Compound, Symmetry, System, measured, Functional, Remark, Result
Ba₆In₂Al₁₀O₂₃(O₂), C2, -, -, DFT (r2SCAN), -, EST (hole) 1.48 eV; separation between the STH level and the top of the valence band 3.42 eV
Zr₄AlC₂, Cmcm, (001) face, -, DFT (r2SCAN), -, work function 3.57 eV
TaTe4, P4/ncc, -, -, r²SCAN+rVV10, -, G 26 GPa; Young's modulus of elasticity 64 GPa
NaZr₂O₂, R3̄m, -, -, DFT (r2SCAN), -, mass per unit volume 5.32 g/cm³; E_hull (compound itself excluded from the hull) 138 meV/atom; crystal binding energy relative to isolated atoms 5.81 eV per atom; D(EF) 0.51 per eV per atom
Cu₃AsTe₃Se, R3m, (0001) face, -, RPBE, "on the Cu3As side of (0001), next to As and Cu", dissociative adsorption barrier of gas-phase O₂ (RPBE) 0.64 eV
Pb₂HfO₆, P4₂/mnm, -, -, r²SCAN+rVV10, -, mean atomic volume 13.4 Å³/atom
KZn7Pd7AuF48, R3, -, -, r²SCAN0, -, calculated energy band gap 3.80 eV
La₁₅Cu₁₆PdO₄₈, Cm, -, -, r²SCAN+U, the magnetic order is undecided, largest site-resolved magnetic moment 0.81 μ_B; μ_0M_s 0.01 T
PdGe7V8O32, Fmm2, -, -, r²SCAN+U, -, largest site-resolved magnetic moment 0.82 μ_B; μ_0M_s 0.00 T; E(lowest non-FM order) − E(FM) -4 meV per magnetic atom
Cu2ZnSiS4, P-421m, -, "Cu2ZnSiS4 (Pmn21): volume 18.26 Å³/atom (296 K, diffraction)", DFT (r2SCAN), -, mean atomic volume 18.0 Å³/atom
Ni₉CdInSnN₃, P3m1, "(011̄1) face, slab: large", -, RPBE, -, E_ads(H) from RPBE -0.18 eV
Mn₂Ti₃SnO₁₂, P2₁, -, -, r²SCAN+U, -, G 108 GPa; Young's modulus of elasticity 278 GPa
Zn2O(CN2), P-4m2, -, -, hybrid DFT (HSE06), -, calculated Eg^dir 4.03 eV
BaB₂O₄, R3̄, (101̄7) face, -, DFT (r2SCAN), -, surface energy 0.48 J/m2
Al₅O₈, P6₃mc, -, -, DFT (r2SCAN), with most of the surface rearranged, elongation of the Wulff shape 1; flatness of the equilibrium crystal shape 1.05; Wulff area fraction of the main facet family 45 %; mean specific surface energy of the Wulff polyhedron 1.24 J/m2; energy of formation for a particle 5 nanometres in size -2.983 eV per atom; Wulff shape sphericity Ψ 0.96
PtAu₂, P3̄m1, -, -, r²SCAN+rVV10, -, magnetic moment per atom 0.00 Bohr magnetons per atom